Calculated properties

A neutral Cs interstitial in CsTiTe2 (space group C2/c) (32-atom cell) was studied in r2SCAN, where its calculated widest gap near the Fermi level equals 0.571 eV and its calculated gap between filled and empty levels equals 0.000 eV.
A neutral Ge-on-Se antisite (site 2 of 4) in Sc2GeSe4 (space group R3m) (28-atom cell) was studied in HSE06, where its calculated widest gap near the Fermi level equals 0.226 eV and its calculated gap between filled and empty levels equals 0.000 eV.
Within HSE06, the point defect Al_In (site 1 of 2) in InGaAs₂ (space group Pmm2) (substitution level 1/6) is found to have a calculated widest gap near the Fermi level of 0.919 eV and a calculated gap between filled and empty levels of 0.919 eV. As measured, Ga0.5In0.5As (alloy, F-43m) has a band gap of 0.72 eV (polycrystal, 300 K, direct, n = 5e16 to 2.5e18 cm-3, photoconductivity).
Within RS-DDH, BaB₂GeO₆ (space group R-3) is found to have a calculated widest gap near the Fermi level of 7.603 eV and a calculated gap between filled and empty levels of 7.603 eV.
Ga₇PSb₆ (space group P1) was studied in LAK, where its calculated widest gap near the Fermi level equals 0.610 eV and its calculated gap between filled and empty levels equals 0.610 eV.
Within PBEsol, the point defect N_O (site 3 of 4) in TiVO₄ (space group P-1) (substitution level 1/24) is found to have a calculated widest gap near the Fermi level of 1.618 eV and a calculated gap between filled and empty levels of 0.024 eV.
Within DD-r2SCANH, the point defect V_F⁰ in MnS₂O₆F₂ (space group P-3) (33-site supercell) (remark: doubtful) is found to have a calculated widest gap near the Fermi level of 4.931 eV.
NaPSe₃ (space group P-1) was studied in HSE06, where its calculated widest gap near the Fermi level equals 1.872 eV and its calculated gap between filled and empty levels equals 1.872 eV.
Within PBE0, the point defect V_Al⁰ (site 2 of 3) in In₄GaAl₃N₈ (space group Cm) (32-site supercell) (remark: doubtful: the cell, or its vacuum, may be too small for this result) is found to have a calculated widest gap near the Fermi level of 2.321 eV, a calculated gap between filled and empty levels of 2.321 eV, a net spin moment of the cell of 1 μB and a largest spin moment on one atom of 0.737 μB.
Sb substituting for Si (site 1 of 3) in Ge3Si (space group P3) (5.56% Sb) was studied in HSE06, where its calculated widest gap near the Fermi level equals 0.624 eV and its calculated gap between filled and empty levels equals 0.000 eV.
Within DD-r2SCANH, C substituting for Ge in ilmenite-type MgGeO3 (space group R-3) (1 in 8) is found to have a calculated widest gap near the Fermi level of 6.675 eV and a calculated gap between filled and empty levels of 6.675 eV. When undoped MgGeO3 (Pbca) is measured, the optical gap is 5.68 eV (polycrystal, 295 K, diffuse reflectance).
Pb₃SSeTe (space group P3m1) was studied in PBEsol, where its calculated widest gap near the Fermi level equals 0.326 eV and its calculated gap between filled and empty levels equals 0.326 eV.
The point defect Cu_Zn in Mg₂Cd₂ZnS₅ (space group Cm) (substitution level 1/5) was studied in B3PW91, where its calculated widest gap near the Fermi level equals 1.688 eV, its calculated gap between filled and empty levels equals 1.613 eV, its net spin moment of the cell equals 1 μB and its largest spin moment on one atom equals 0.504 μB.
Within HSE06+D3(BJ), a neutral Te vacancy (4-fold site) in Ga2Te5 (space group C2/m) (35-atom cell) is found to have a calculated widest gap near the Fermi level of 0.580 eV and a calculated gap between filled and empty levels of 0.000 eV. In experiments on Ga2Te5 (I4/m), the smallest direct gap is 1.36 eV (film, optical absorption corrected for scattering).
Al4P2AsSb (space group I-4) was studied in HSE06, where its calculated widest gap near the Fermi level equals 1.828 eV and its calculated gap between filled and empty levels equals 1.828 eV.
Within HSE06, Bi substituting for Se in chalcopyrite CuBSe2 (space group I-42d) (12.5% Bi) is found to have a calculated widest gap near the Fermi level of 1.453 eV and a calculated gap between filled and empty levels of 0.000 eV.
Within HISS, the point defect Mo_Ni in trirutile-type NiTa₂O₆ (substitution level 1/4) is found to have a calculated widest gap near the Fermi level of 2.348 eV, a calculated gap between filled and empty levels of 0.000 eV, a net spin moment of the cell of 8 μB and a largest spin moment on one atom of 1.953 μB.
Within DD-r2SCANH, the point defect Sr_Lu in scheelite-type LuVO₄ (substitution level 1/4) is found to have a calculated widest gap near the Fermi level of 3.496 eV, a calculated gap between filled and empty levels of 0.864 eV, a net spin moment of the cell of 1 μB and a largest spin moment on one atom of 0.342 μB. Measurements on undoped LuVO4 (I41/amd) find a band gap of 3.79 eV (normal-incidence reflectance maximum).
Within AM05, a neutral Cu interstitial in Y2ScN3 (space group Cmc21) (36-atom cell) is found to have a calculated widest gap near the Fermi level of 0.687 eV and a calculated gap between filled and empty levels of 0.000 eV.
The point defect Te_Si in ringwoodite (Mg₂SiO₄) (substitution level 1/8) was studied in RS-DDH, where its calculated widest gap near the Fermi level equals 5.569 eV and its calculated gap between filled and empty levels equals 5.569 eV. Experiment gives undoped Mg2SiO4 (forsterite, Pnma) a band gap of 8.7 eV (300 K, normal-incidence specular reflectance).
The point defect Te_S (site 3 of 3) in hexagonal Ga₂S₃ (space group P6₁) (substitution level 1/18) was studied in DD-RSH-CAM, where its calculated widest gap near the Fermi level equals 2.700 eV and its calculated gap between filled and empty levels equals 2.700 eV. Measurements on undoped Ga2S3 (α, monoclinic, Cc) find an optical gap of 3.44 eV.
Within DSH, the point defect As_P in LaH₆P₃O₁₂ (space group P3) (substitution level 1/9) is found to have a calculated widest gap near the Fermi level of 9.480 eV and a calculated gap between filled and empty levels of 9.480 eV.
Within PBEsol, K₅CoPoO₂ (space group P4/mmm) (remark: doubtful) is found to have a calculated widest gap near the Fermi level of 0.509 eV.
A neutral F interstitial in Rb2KAs (space group P63/mmc) (32-atom cell) was studied in HSE06, where its calculated widest gap near the Fermi level equals 0.683 eV and its calculated gap between filled and empty levels equals 0.000 eV.